| crystal | space group | case | functional | remark | result | measured |
|---|---|---|---|---|---|---|
| trigonal Pt2Al3 | P-3m1 | neutral V(Al) center (6-fold site), supercell of 45 atoms, under aluminum-rich conditions | PET-MAD-S 1.6 (machine-learned potential) | - | formation energy 2.30 eV | - |
| LaY3O6 | P3m1 | (11-20) surface, 7.4 Å film | GGA-PBE | - | electron affinity 0.82 eV | - |
| hexagonal ordered W0.5Mo0.5SSe | P-6m2 | Te(Se) center, 1 of 8 replaced | LDA | - | calculated widest gap near the Fermi level 0.434 eV; calculated gap between filled and empty levels 0.434 eV | W0.5Mo0.5SSe (alloy, P63/mmc): optical gap = 1.74 eV (nanostructure, UV-Vis absorbance) |
| 2H-TaS2 | P63/mmc | sheet, 1 layer | PBE+D3(BJ) | - | cleavage energy 0.56 J/m² | - |
| orthorhombic BAlN2 | Pmn21 | (100) surface plane, thickness t = 7.1 Å | GGA-PBEsol | - | mean distance to the nearest neighbour 1.601 Å; distance between the film's outermost nuclei 5.998 Å; shortest distance between two atoms 1.430 Å | - |
| MoPt2Si3 | Pmc21 | Pd substituting for Pt (5-fold site), 12.5% Pd | GGA-PBE | - | density of states within about 0.4 eV of the Fermi level 0.220 states/eV per atom | - |
| HfO2 | P42/nmc | (100) surface, 3.6 Å film | GGA-PBEsol | - | ionization energy 6.10 eV | - |
| monoclinic ordered MgSe0.4Te0.6 | C2/m | neutral V(Te) center (site 2 of 2), 40 atoms per supercell | r²SCAN | doubtful | net spin moment of the cell 0.499 μB; largest spin moment on one atom 0.011 μB | - |